- LiMgIr (P63/mmc): DFT (PBEsol) energy of formation -0.2 eV per atom
- InRhCl6 (P312): rev-vdW-DF2 energy of formation -1.0 eV per atom
- Hf2AuSb3 (P-4m2): DFT (r2SCAN) net moment 0.0 μB per atom
- Tl2SnGeI6 (R3): optB86b-vdW energy of formation -0.5 eV per atom
- CsOH (P3m1): at 0 K, r²SCAN largest clamped Pockels coefficient r 12.79 pm/V, largest clamped n³r 48.6 pm/V, clamped n³r over the permittivity along the field in the best direction 2.85 pm/V
- Nb2BN (Cmcm): r²SCAN, Reuss's bound at 300 K Reuss bulk modulus at 300 K by r2SCAN 288 GPa
- LiCsCl2 (P4/nmm): DFT (r2SCAN) net moment 0.0 μB per atom
- AgMgF3 (R-3c): hybrid DFT (HSE06) theoretical band gap 4.3 eV
- AlNa3F6 (P-31c): r²SCAN+rVV10 density 2.77 g/cm³, energy above competing phases 23 meV/atom, cohesive energy 4.66 eV/atom [lab value: AlNa3F6 (cryolite, P21/c): density = 2.97 g/cm³ (298 K)]
- BeBa4O3Te2 (P63/mmc): DD-r²SCANH with spin-orbit coupling excess of the least direct gap over the band gap by DD-r2SCANH 0.16 eV
- Mo2SbS2 (P21/m): r²SCAN+rVV10 net moment 0.0 μB per atom
- MoLi3F6 (R32): r²SCAN+U volume 11 Å³ per atom
- Cu3BaK2As3 (R-3c): r²SCAN+rVV10 theoretical band gap 0.0 eV
- ScHgRbSe3 (Cmcm): hybrid DFT (HSE06) theoretical least direct gap 2.18 eV
- W2MgLa2Ba2O12 (R-3): hybrid DFT (HSE06) theoretical least direct gap 4.90 eV
- Td-WTe2: r²SCAN+rVV10 energy of formation -0.1 eV per atom [lab value: formation enthalpy = -38 kJ/mol (single crystal, 298.15 K, fluorine combustion calorimetry)]
- Ti2Mo2AlC3 (P63/mmc): DFT (r2SCAN) theoretical band gap 0.0 eV [lab value: band gap = 0 eV (metallic, no gap)]
- ScAuCl4 (C2/c): r²SCAN+rVV10 theoretical band gap 2.0 eV
- NbGaPb2O6 (C2), without spin polarization: DFT (r2SCAN) density 8.73 g/cm³, cohesive energy 5.24 eV/atom
- CaSiF6 (R-3): r²SCAN+rVV10 lowest optical vibration at Γ 122 cm⁻¹, highest vibration at Γ, with the longitudinal shift 848 cm⁻¹
- chalcopyrite ZnGeAs2: hybrid DFT (HSE06) volume 23 Å³ per atom [lab value: volume = 22.40 Å³/atom (diffraction)]
- AgCuPt2 (P-3m1): DFT (PBEsol) resistivity at 300 K 4 μΩ cm
- Zn5Ag (Cmmm): DFT (PBEsol) mean linear thermal expansion at 300 K in the full quasi-harmonic approximation by PBEsol 33.7 10⁻⁶/K, share of the other modes' expansion at 300 K that stiffening modes cancel, by PBEsol 0.0 %, product of the bulk modulus and the squared mean linear expansion at 300 K by PBEsol 59.6 J/(m³ K²)
- V10Ge3Si3 (Fmm2): r²SCAN+rVV10, from the Fermi surface mean plasma frequency 1.84 eV
- Sr2YSbO6 (Fm-3m): hybrid DFT (HSE06) theoretical least direct gap 5.58 eV
- Sn4IrLi (I4/mcm): DFT (r2SCAN) volume 21 Å³ per atom [lab value: volume = 20.21 Å³/atom (diffraction)]
- CsNb2O5(OH) (Cc): hybrid DFT (HSE06) theoretical band gap 4.8 eV
- SnAlLa (P-6m2): DFT (r2SCAN) density 5.88 g/cm³, energy above competing phases 12 meV/atom, cohesive energy 4.27 eV/atom, states at Fermi level 0.17 per eV per atom
- Tl5TmNa2 (P4/mmm): PBEsol, at 300 K with vibrations volume at 300 K with vibrations by PBEsol 27.14 Å³ per atom
- PdCu2H2 (I-4m2): DFT (r2SCAN) energy of formation 0.1 eV per atom
- NiGaGe (F-43m): DFT (PBEsol) energy of formation -0.3 eV per atom
- 3R-MoTe2: DFT (r2SCAN) mean electron mass 0.57 electron masses